* PrPt3P (P4/nmm): r²SCAN volume 18.3 Å³/atom
* BaCu4As2 (R-3m): r²SCAN volume 17.9 Å³/atom; vs experimental value: volume = 18.09 Å³/atom (diffraction)
* CuGe3S8F48 (C2/m): r²SCAN+rVV10 volume 13.7 Å³/atom
* CaMnSi (P4/nmm): r²SCAN volume 20.7 Å³/atom; vs experimental value: volume = 20.81 Å³/atom (diffraction)